GeS₂ in #205 / rev-vdW-DF2 / V/N 18 Å3/atom [observed: GeS2 (I-42d): volume 22.88 Å³/atom (diffraction)]
intermetallic CrPt₃ in #139, AFM stacking of FM (110) layers / MVS / net magnetic moment μ 0.0 μB per atom [observed: Cr0.25Pt0.75 (Pm-3m): saturation moment per atom 0.63 μB (spontaneous magnetization)]
VSe in Cmcm, +1.5% uniaxial strain along [010] / MACE-MPA-0 (machine-learned potential) (remark: doubtful: it relaxed to a cell whose proportions differ from the given one's by over 8%) / strain-induced change in total energy 0.204 meV atom⁻¹ / uniaxial stress (tension positive) 0.277 GPa
cobalt nickel ruthenium germanide CoNi₄Ru₂Ge₄ in #156 / GGA-PBEsol / unit cell dimension a 3.992 angstrom / length of lattice vector c 10.12 angstrom / mass per unit volume 9.347 g cm⁻³ / mean nearest-neighbor separation 2.410 angstrom
HfTe₃Se in #40 / SevenNet-l3i5 (machine-learned potential) / incompressibility 19 GPa
intermetallic Ru₃AlCo₃ in #160 / GGA-PBEsol (remark: not the ground state) / DOS within ~0.2 eV of EF 1.229 states/eV per atom / DOS spin polarization near EF -16.72 % / maximum local spin moment 1.545 μB
ordered Hf₂.₅Ti₁.₅Cr₃ in #6 / PET-OMat-S (machine-learned potential) / G_Hill 40.10 GPa / Young's modulus E in the Hill approximation 108.0 GPa / ν (Hill average) 0.347 / longitudinal wave velocity of the polycrystalline aggregate 4.188 km s⁻¹ / shear sound speed (polycrystalline) 2.027 km s⁻¹ / θD from elastic constants 267.1 K
intermetallic Nb₂Mo₅ in #12, biaxial ε∥ = +3%, (001) plane / PET-OMAD-S (machine-learned potential) / V/N 16 Å3/atom
intermetallic Ti₂PtAl₃ in #166 / r²SCAN+SOC / formation energy -0.7 eV atom⁻¹
In₂Al₄PSb₅ in #156 / PET-MAD-S 1.6 (machine-learned potential) / c44 21.18 GPa / ν (Hill average) 0.290 / Vickers hardness (empirical model) 3.801 GPa / longitudinal wave velocity of the polycrystalline aggregate 4.319 km s⁻¹ / shear sound speed (polycrystalline) 2.348 km s⁻¹ / θD from elastic constants 252.1 K
intermetallic NbW₂Pt₂Al₄ in #21 / r²SCAN / longest Al bond length in the first coordination shell 2.844 angstrom
hafnium tin selenide HfSn₄Se₁₀ in #164 / HSE06+D3 / V/N 26 Å3/atom
Sn₂PN₃ in #4 / GGA-PBEsol / V/N 14 Å3/atom
cesium rubidium rhenium oxide CsRbReO₄ in #82 / r²SCAN / V/N 29 Å3/atom
Cd₈S₆TeSe in #6, fixed Hg₈S₆TeSe cell / HSE / photon energy at which the absorption coefficient reaches 10 μm⁻¹ 3.307 eV / optical reflectivity at a wavelength of 589 nm 20.21 % / refractive index at 589 nm 2.629 / k at 589 nm 0.096 / refractive index at 193 nm 2.172 / k at 193 nm 1.540
Na2LaRuO6 in Fm-3m / BEEF-vdW / V/N 15 Å3/atom